SrMgAg2Zn2 [#164]; AM05; ΔEf -0.18 eV atom⁻¹
ErNbAl4 [#216]; PBEsol; ΔEf -0.36 eV atom⁻¹
Ti3Ta3C2N4 [P3m1]; optPBE-vdW; ΔEf -1.26 eV atom⁻¹
TiNb2Ru3 [#123]; optB88-vdW (remark: doubtful: it includes the strain energy of another functional's geometry); ΔEf -0.37 eV atom⁻¹
Ga3In2As4Sb [#44]; optB88-vdW (remark: doubtful: it includes the strain energy of another functional's geometry); ΔEf -0.21 eV atom⁻¹
Mg2CdP2 [#156]; PET-OMat-S (machine-learned potential); ΔEf -0.44 eV atom⁻¹
CdMg3O4 [P-4m2]; r2SCAN; ΔEf -2.40 eV atom⁻¹
ScCoFeGe2 [#119]; LDA; ΔEf -0.57 eV atom⁻¹
ordered GaP0.875As0.125 [#216]; PBEsol; ΔEf -0.39 eV atom⁻¹
AlGaPSb [Pmc21]; TM; ΔEf -0.20 eV atom⁻¹
Pd3CuAg2 [#164]; HSE06; ΔEf -0.10 eV atom⁻¹
BaSr5SSe3Te2 [Cm]; AM05 (remark: doubtful: it includes the strain energy of another functional's geometry); ΔEf -1.91 eV atom⁻¹
Li5CdCu4 [#65]; LDA; ΔEf -0.04 eV atom⁻¹
InSBr [C2/m]; RPA@r²SCAN; ΔEf -0.91 eV atom⁻¹
In2Al3As4Bi [#160]; HSE06 (remark: doubtful: it includes the strain energy of another functional's geometry); ΔEf -0.38 eV atom⁻¹
CaRh3InGe [P-6m2]; PBEsol; ΔEf -0.50 eV atom⁻¹
ordered Mg0.4Zn0.6S [#160]; PBEsol; ΔEf -1.05 eV atom⁻¹
Cd3SnSe4 [#221]; r2SCAN; ΔEf -0.58 eV atom⁻¹
LaPt2Zn2 [P4/mmm]; vdW-DF3-opt2; ΔEf -0.80 eV atom⁻¹
Ti4InMgC2 [P-6m2]; HSE06 (remark: doubtful: it includes the strain energy of another functional's geometry); ΔEf -0.69 eV atom⁻¹
ZrTaSi [#129]; TM; ΔEf -0.81 eV atom⁻¹
CaCuP [P63/mmc]; PBEsol; ΔEf -0.90 eV atom⁻¹
D019 MoCo3 [P63/mmc]; optB86b-vdW (remark: doubtful: it includes the strain energy of another functional's geometry); ΔEf -0.10 eV atom⁻¹ [measured: formation enthalpy -21.2 kJ/mol (298 K, solid-electrolyte emf data)]
Li2CuSbS4 [#82]; PBEsol; ΔEf -0.66 eV atom⁻¹
MoGeSi [Fdd2]; PBEsol; ΔEf -0.31 eV atom⁻¹
Al2ScZn [F-43m]; PET-OMat-S (machine-learned potential); ΔEf -0.16 eV atom⁻¹
Sc2InAl2GaN6 [#6]; PBEsol; ΔEf -1.03 eV atom⁻¹
MgSi [P21/m]; RPA@r²SCAN; ΔEf -0.03 eV atom⁻¹
Cs2ZnCl2F3 [#65]; PBEsol; ΔEf -2.00 eV atom⁻¹
BaPdCuAl [R3m]; PET-OMat-S (machine-learned potential); ΔEf -0.41 eV atom⁻¹
PtNiGeSi [#25]; LDA; ΔEf -0.40 eV atom⁻¹
CuPd2In3 [#123]; PET-MAD-S 1.6 (machine-learned potential); ΔEf -0.35 eV atom⁻¹